Calculated properties

MgZn3S4 [Pmm2] / LDA / theoretical widest DOS gap near the Fermi level EF 2.101 eV / theoretical highest occupied to lowest unoccupied eigenvalue gap 2.101 eV [lab value: Zn0.75Mg0.25S (alloy, P63mc): band gap = 3.95 eV (film, 300 K, optical transmission)]
Mg3ZnO4 [P4/nmm] / vdW-DF3-opt2 / theoretical widest DOS gap near the Fermi level EF 2.521 eV / theoretical highest occupied to lowest unoccupied eigenvalue gap 2.521 eV
In3Al4P2As5 [P1], S(P) center (site 2 of 2), substituted fraction x = 1/4 / r2SCAN+D3(BJ)-ATM / theoretical widest DOS gap near the Fermi level EF 1.479 eV / theoretical highest occupied to lowest unoccupied eigenvalue gap 0.000 eV
Sn5S6Se4 [P3m1], neutral V(Sn) center (site 2 of 5), periodic cell with 45 atoms / N12-SX / theoretical widest DOS gap near the Fermi level EF 0.278 eV / theoretical highest occupied to lowest unoccupied eigenvalue gap 0.278 eV [lab value: undoped SnS1.2Se0.8 (alloy, P-3m1): optical gap = 1.71 eV (300 K, piezoreflectance)]